First-principles data

## ScAg₂InO₄ (P3̄m1), (101̄0) slab, t_film = 8.4 Å
DFT-HSE06 results
calculated Eg^dir: 2.743 eV

## SrCu₂O₃ (Cmmm), point defect F_{O} (3-fold site), dopant: F, 5.56%
DFT-HSE06 results
density of states N(E) averaged over approximately EF ± 0.4 eV: 0.227 states/eV per atom

## SrAu₂Zn₂ (P4/nmm), (100) slab, t_film = 9.0 Å
GAM results
remark: doubtful: it includes the strain energy of another functional's geometry
surface energy: 0.46 J m⁻²

## Cs₂NaMnH₆ (P3̄m1)
DFT-r2SCAN results
magnetization M: 0.20 Bohr magnetons per atom

## Ba2ZnNAs (P21/m)
DFT-HSE06 results
unit-cell parameter a: 7.179 Å
b-axis length: 4.194 Å
cell length c: 9.170 Å
density: 5.439 g/cm3
mean nearest-neighbour distance: 2.357 Å
angle between the a and c axes of the conventional cell: 108.5 degrees

## PdZn5 (P-62m), (10-10) surface, 12.2 Å film
DFT-r2SCAN results
density of states N(E) averaged over approximately EF ± 0.2 eV: 0.203 states/eV per atom

## SrZn₂P₂ (I4/mmm), point defect Al_{Zn}, sublattice concentration 1/10
DFT-HSE06 results
calculated maximum bandgap in the neighbourhood of the Fermi energy: 0.877 eV
calculated E_LUMO − E_HOMO: 0.000 eV
observed: undoped SrZn2P2 (P-3m1): band gap 1.7 eV (powder, diffuse reflectance)

## Mg2Pt9Sb (P4/mmm), Li substituting for Mg, 1 in 8
optPBE-vdW results
density of states N(E) averaged over approximately EF ± 0.4 eV: 0.665 states/eV per atom

## HfPdCu (P4/nmm), point defect V_{Cu}⁰, 24-atom supercell, elemental reference states
DFT-r2SCAN results
formation enthalpy: 1.37 eV

## Ti₂TeSe₆, isolated sheet
DFT-r2SCAN results
electron affinity χ: 5.22 eV

## Cs₂TeO₂F₄ (C2/m)
DFT-PBEsol results
remark: without LO-TO splitting
ω_max(Γ): 807 1/cm

## InAl₄As₂Sb₃ (Cm), point defect V_{Al}⁰ (site 4 of 4), supercell of 30 atoms
DFT-PBEsol results
mean outward NN displacement Δr around the defect: -0.310 Å
maximum host-atom displacement Δr_max: 0.734 Å